First-principles data

Q: What does r²SCAN+rVV10 give for C2H7N3O2 in P-1 (at 4 GPa)?
A: The mean electron effective mass is 2.77 m_e.

Task: estimate the DFT-r2SCAN result for LiLa2AgO2Se2 in P-4m2.
Answer: volume 20 Å³/atom

Task: estimate the DFT-r2SCAN result for Zn<sub>3</sub>Cd<sub>2</sub>Mg<sub>3</sub>O<sub>8</sub> in Cm (at a pressure of 12 GPa).
Answer: mean electron effective mass 0.29 m_e

Q: What does DFT (LDA) give for MgCa<sub>2</sub>SO<sub>6</sub> in Fm-3m?
A: The volume is 9 Å³/atom.

Task: estimate the PBEsol+D3 result for Au2AlGaSe4 in I222.
Answer: calculated band gap 0.3 eV

Q: What does DFT-r2SCAN give for WV<sub>2</sub>SiGe<sub>5</sub> in P1 (-1.2% [010] uniaxial strain)?
A: The volume is 14 Å³/atom.

Task: estimate the DFT-r2SCAN result for Al<sub>3</sub>AgCoPdHf<sub>3</sub> in P-6 (at the lattice parameters of Hf<sub>3</sub>PdCoCuAl<sub>3</sub>).
Answer: density of states within about 0.2 eV of the Fermi level 0.356 states/eV per atom

Task: estimate the DFT-PBEsol result for TiZrGe<sub>2</sub>O<sub>8</sub> in I-4 (remark: doubtful).
Answer: hole mass (harmonic mean over directions) 1.543 m_e

Task: estimate the DFT-PBEsol result for a sheet of bismuth oxyiodide (BiOI) (isotropic in-plane strain of +1.5%).
Answer: electron affinity 5.0 eV

Q: What does DFT-r2SCAN give for K2InH5 in P4/mmm?
A: The formation energy is -0.1 eV/atom.

Task: estimate the PET-OMat-S (machine-learned potential) result for Au3NbS3Se in R3m.
Answer: shear modulus (Hill average) 15.85 GPa, Young's modulus (Hill average) 41.19 GPa, elastic constant C11 53.48 GPa, elastic constant C12 22.18 GPa, elastic constant C13 25.95 GPa and elastic constant C33 52.09 GPa

In the lab, unstrained CoTa2 (I4/mcm) shows a = 6.116, c = 4.969 Å (diffraction).
Q: What does DFT-r2SCAN give for CoTa<sub>2</sub> in I4/mcm (biaxial ε<sub>∥</sub> = -2%, (110) plane)?
A: The lattice constant a is 6.094 Å, the lattice constant c is 4.868 Å, the density is 15.47 g/cm³, the mean distance to the nearest neighbour is 2.539 Å, the shortest distance from Co to its first shell of neighbours is 2.434 Å and the longest distance from Co to its first shell of neighbours is 2.622 Å.

Q: What does DFT (LDA) give for ZnFe<sub>2</sub>Si in P4/mmm (+4.5% [001] uniaxial strain)?
A: The density of states within about 0.2 eV of the Fermi level is 1.012 states/eV per atom, the mean Fermi velocity is 2.651 10⁵ m/s, the spin polarisation near the Fermi level is -57.35 %, the largest spin moment on one atom is 0.688 μB, the magnetocrystalline anisotropy (positive for an easy axis) is 0.038 meV/atom and the magnetocrystalline anisotropy per volume (positive for an easy axis) is 0.549 MJ/m³.

Q: What does HSE06+D3(BJ) give for Pt<sub>2</sub>TiSe<sub>6</sub> in C2/m (remark: doubtful: it includes the strain energy of another functional's geometry)?
A: The formation energy is -0.7 eV/atom.

Experimentally, CaZrO3 (Pm-3m) has a volume of 12.99 Å³/atom (diffraction).
Task: estimate the SevenNet-l3i5 (machine-learned potential) result for CaZrO3 in Amm2.
Answer: volume 15 Å³/atom

Task: estimate the OFR2 result for Co<sub>2</sub>Ta in Fd-3m (moments aligned ferromagnetically).
Answer: net magnetic moment 0.2 μB/atom

Task: estimate the TM result for FeNb<sub>3</sub>ZrN<sub>5</sub> in Imm2.
Answer: net magnetic moment 0.2 μB/atom

Task: estimate the B3LYP result for CaPbZn2O2S2 in P3m1 (fixed SrPbZn2O2S2 cell).
Answer: calculated smallest direct gap 3.624 eV

Q: What does DFT-r2SCAN give for Ga6PAs5 in Cm (-3% biaxial strain in the (010) plane)?
A: The longest distance from P to its first shell of neighbours is 2.359 Å and the strain normal to the (010) plane is 1.814 %.

Task: estimate the DFT-r2SCAN result for Ni4Au3 in I4/mmm (spins ferromagnetic).
Answer: formation energy 0.1 eV/atom

Q: What does DFT-HSE06 give for Ga<sub>5</sub>PdRu<sub>4</sub> in P4/mmm?
A: The formation energy is -0.6 eV/atom.

Task: estimate the DFT-HSE06 result for Bi<sub>2</sub>Ba<sub>2</sub>O<sub>7</sub> in C2/m.
Answer: onset of strong absorption (10 per μm) 3.173 eV, reflectance at 589 nm 11.47 %, refractive index at 589 nm 2.025, extinction coefficient at 589 nm 0.000, refractive index at 193 nm 1.855 and extinction coefficient at 193 nm 0.546

Q: What does MACE-MPA-0 (machine-learned potential) give for Ni<sub>3</sub>Pt<sub>2</sub>Rh<sub>3</sub>Fe<sub>8</sub> in Amm2?
A: The formation energy is -0.1 eV/atom.

Q: What does DFT-PBEsol give for Y<sub>3</sub>AsO<sub>6</sub> in R-3?
A: The mean electron effective mass is 2.30 m_e.